PET-MAD-S 1.6+D3(BJ) (machine-learned potential) predicts that Ba2SnPbO6 in Fm-3m (-2% biaxial strain in the (001) plane) (remark: without LO-TO splitting) has a maximum zone-center phonon frequency (no LO-TO splitting) of 771 cm-1.
optB86b-vdW gives 1T-NbTe2 in P-3m1 (remark: without LO-TO splitting) a maximum zone-center phonon frequency (no LO-TO splitting) of 256 cm-1. When NbTe2 (monoclinic distorted 1T, C2/m) is measured, the highest zone-centre phonon is 254.1 cm⁻¹ (Raman spectroscopy).
PBEsol predicts that lithium bromide (LiBr) in No. 186 (at the lattice parameters of LiCl) (remark: without LO-TO splitting) has a maximum zone-center phonon frequency (no LO-TO splitting) of 419 cm-1. Experimentally, LiBr (Fm-3m) has a highest zone-centre phonon of 171 cm⁻¹ (film, 295 K, far-infrared transmission minimum).
PBE+D3(BJ) gives 1T-hafnium diselenide (-3% isotropic strain within the (0001) plane) (remark: without LO-TO splitting) a maximum zone-center phonon frequency (no LO-TO splitting) of 231 cm-1.